DFT results

cubic Ga₃InN₄ (P4̄3m)
functional: PET-OMAD-S (machine-learned potential)
Voigt–Reuss–Hill shear modulus: 82.59 GPa
VRH Young's modulus: 212.4 GPa
elastic tensor component C11: 233.5 GPa
elastic tensor component C12: 131.3 GPa
elastic tensor component C44: 114.0 GPa
ν (Hill average): 0.286

monoclinic TaMnGe₄ (C2/m), ε_[010] = -1.2%, uniaxial
functional: PET-OMat-S (machine-learned potential)
mean atomic volume: 15 Å3/atom

tetragonal Sr₂NbTiO₆ (P4/mmm), biaxially strained by +1.5% in the (100) plane
functional: PET-OMAD-S (machine-learned potential)
mean atomic volume: 13 Å3/atom

VOBr, sheet
functional: revPBE
magnetic moment per atom: 0.7 μB per atom

trigonal ScGaN₂ (P3m1)
functional: DFT (PBE)
mean atomic volume: 13 Å3/atom

cubic Ga₄Sb₃P (P4̄3m), biaxially strained by +0.5% in the (001) plane
functional: DFT (PBEsol)
crystallographic density Dx: 5.339 g/cc
⟨dNN⟩: 2.503 angstrom
shortest P nearest-neighbour distance: 2.429 angstrom
distance from phosphorus to the furthest atom in its first coordination sphere: 2.429 angstrom
lattice strain Δd/d0 of the (001) planes: -0.601 %

orthorhombic FeCoPdNi (Pmmm), ε_[010] = +1.5%, uniaxial
functional: SevenNet-l3i5 (machine-learned potential)
mean atomic volume: 12 Å3/atom

orthorhombic HfZr₂O₆ (Immm)
functional: RPBE
electron effective mass: 0.86 m_e

tetragonal Al₅Sb₄As (I4̄)
functional: DFT (PBEsol)
mean atomic volume: 28 Å3/atom

3R-molybdenum diselenide (R3m)
functional: r²SCAN+rVV10
remark: without LO-TO splitting
highest optical phonon frequency at Γ: 352 cm-1
observed: MoSe2 (2H, P63/mmc): highest zone-centre phonon 353 cm⁻¹ (few layers, film, 2 layers, 300 K, confocal Raman)

rhombohedral KAgBrI (R3m), under an applied pressure of 1.5 GPa
functional: LDA (VWN)
calculated VBM–CBM gap: 1.9 eV

triclinic Ta₂NbWS₈ (P1̄)
functional: DFT (PBEsol)
crystallographic density Dx: 6.427 g/cc
⟨dNN⟩: 2.391 angstrom
length of lattice vector a: 5.957 angstrom
b lattice parameter: 6.523 angstrom
unit-cell edge length c: 6.786 angstrom
mean bond length between the S site and its 3 nearest neighbours: 2.416 angstrom

cubic Mg₃PCl₃ (Pm3̄m)
functional: DFT (PBEsol)
formation energy: -1.4 eV atom⁻¹

cristobalite-type BPO4 (I-4)
functional: DFT (PBEsol)
compression modulus: 65 GPa
observed: bulk modulus 56 GPa (powder, high-pressure X-ray diffraction)

trigonal WNbS₂Se₂ (P3m1), biaxially strained by +2.4% in the (0001) plane
functional: LDA+SOC
calculated VBM–CBM gap: 0.0 eV

tetragonal vanadyl molybdate (I4mm), under an applied pressure of 5 GPa
functional: DFT (PBEsol)
DOS within ~0.2 eV of EF: 0.274 states/eV per atom

monoclinic TlPbV₂F₉ (C2/c)
functional: PBE+U
magnetic moment per atom: 0.0 μB per atom

matlockite-type yttrium oxychloride, +1.12% shear, axes [001] and [100]
functional: HSE06 hybrid DFT
calculated VBM–CBM gap: 6.5 eV

monoclinic MgCdZn₄O₆ (Cm), ε_[010] = -0.8%, uniaxial
functional: DFT (PBE)
electron effective mass: 0.16 m_e

CoSb2 (Pnnm), +2% uniaxial strain along [010]
functional: DFT (PBEsol)
mean atomic volume: 20 Å3/atom

rhombohedral Yb₂RbTlS₂Se₂ (R3m), biaxially strained by -1.2% in the (0001) plane
functional: DFT (PBEsol)
average in-plane stress (tensile positive): -0.844 GPa

orthorhombic MgPd₃ (Cmmm), ε_[001] = -3.6%, uniaxial
functional: vdW-DF-C09
remark: doubtful: the average over energy may be far from the value at the Fermi level itself, and can even change the other way
DOS within ~0.2 eV of EF: 0.715 states/eV per atom
mean Fermi velocity ⟨vF⟩: 4.098 10⁵ m/s

InS, sheet, -1% biaxial strain in its plane
functional: DFT (PBE)
electron effective mass: 0.40 m_e

monoclinic AuAlSb₄O₁₂ (P2/m)
functional: DFT (PBE)
length of lattice vector a: 4.571 angstrom
b lattice parameter: 9.342 angstrom
unit-cell edge length c: 5.247 angstrom
crystallographic density Dx: 6.691 g/cc
⟨dNN⟩: 2.029 angstrom
conventional-cell β: 90.34 degrees